With HSE06+D3, we obtain for CTe2 [R-3c] (at 1 GPa) a lattice parameter a of 12.79 Å, a lattice constant c of 16.52 Å, a density of 4.550 g cm⁻³, a mean nearest-neighbour (NN) spacing of 1.895 Å and an average distance from the Te site to its first coordination shell of 1.895 Å. Calculations on Au4Ga3Bi3 [P3m1] (-0.5% biaxial strain in the (0001) plane) with r2SCAN yield a lattice parameter a of 4.431 Å, a lattice constant c of 13.76 Å, a density of 11.52 g cm⁻³, a mean nearest-neighbour (NN) spacing of 2.730 Å, a distance from bismuth to the closest atom in its first coordination shell of 2.855 Å and a maximum distance from Bi to its first-shell neighbors of 3.028 Å. Calculations on ZnScInO4 [#160] (biaxially strained by +2% in the (0001) plane) with r2SCAN yield a lattice parameter a of 3.480 Å, a lattice constant c of 25.99 Å, a density of 5.284 g cm⁻³, a mean nearest-neighbour (NN) spacing of 2.049 Å, a distance from zinc to the closest atom in its first coordination shell of 1.971 Å and a maximum distance from Zn to its first-shell neighbors of 2.064 Å. With r2SCAN, we obtain for cobalt(III) selenide [#11] (+1% strain applied along the [001] axis) a lattice parameter a of 6.127 Å, a lattice parameter b of 3.487 Å, a lattice constant c of 8.364 Å, a density of 6.776 g cm⁻³, a mean nearest-neighbour (NN) spacing of 2.348 Å and a distance from cobalt to the closest atom in its first coordination shell of 2.324 Å. Calculations on AlGa2AgLa [#119] with r2SCAN yield a lattice parameter a of 4.304 Å, a lattice constant c of 11.04 Å, a density of 6.711 g cm⁻³ and a mean nearest-neighbour (NN) spacing of 2.709 Å. With HSE06, we obtain for coesite (silica) (biaxially strained by +1.6% in the (010) plane) a lattice parameter a of 7.308 Å, a lattice parameter b of 12.32 Å, a lattice constant c of 7.293 Å, a density of 2.805 g cm⁻³, a mean nearest-neighbour (NN) spacing of 1.616 Å and a distance from silicon to the closest atom in its first coordination shell of 1.608 Å. Measurements on SiO2 (C2/c) find a = 7.146, b = 12.392, c = 7.178 Å (single crystal, single-crystal X-ray diffraction, on the paper's own axes). Measurements on unstrained SiO2 (α tridymite, C2/c) find a density of 2270 kg/m³. With HSE06, we obtain for TaSn2MnO8 [#71] a lattice parameter a of 6.592 Å, a lattice parameter b of 6.876 Å, a lattice constant c of 12.34 Å, a density of 7.143 g cm⁻³ and a mean nearest-neighbour (NN) spacing of 1.979 Å. Calculations on NaRbCsAs [#186] with HSE06 yield a lattice parameter a of 5.419 Å, a lattice constant c of 12.35 Å, a density of 3.344 g cm⁻³, a mean nearest-neighbour (NN) spacing of 3.399 Å, a distance from rubidium to the closest atom in its first coordination shell of 3.603 Å and a maximum distance from Rb to its first-shell neighbors of 4.386 Å. Calculations on MoSi4C5 [#160] (biaxially strained by -1% in the (0001) plane) with r2SCAN yield a lattice parameter a of 3.060 Å, a lattice constant c of 39.41 Å, a density of 4.182 g cm⁻³, a mean nearest-neighbour (NN) spacing of 1.886 Å, a distance from silicon to the closest atom in its first coordination shell of 1.869 Å and a maximum distance from Si to its first-shell neighbors of 1.912 Å. With PBEsol, we obtain for B1 rubidium hydride a lattice parameter a of 5.927 Å, a density of 2.759 g cm⁻³ and a mean nearest-neighbour (NN) spacing of 2.963 Å. Measurements on RbH (Fm-3m) find a = 6.05 Å (powder, 300 K) and a density of 2.6 g/cm³ (cubic, 298 K). With r2SCAN, we obtain for RuTiBaO6 [#162] (4.5 GPa) a lattice parameter a of 5.247 Å, a lattice constant c of 10.43 Å, a density of 5.107 g cm⁻³, a mean nearest-neighbour (NN) spacing of 1.990 Å, a distance from ruthenium to the closest atom in its first coordination shell of 1.911 Å and a maximum distance from Ru to its first-shell neighbors of 1.911 Å. Calculations on Mn2CoGe [P4/mmm] (-3% biaxial strain in the (001) plane) with PBEsol yield a lattice parameter a of 3.468 Å, a lattice constant c of 3.729 Å, a density of 8.937 g cm⁻³, a mean nearest-neighbour (NN) spacing of 2.453 Å, a distance from cobalt to the closest atom in its first coordination shell of 2.453 Å and a maximum distance from Co to its first-shell neighbors of 2.546 Å.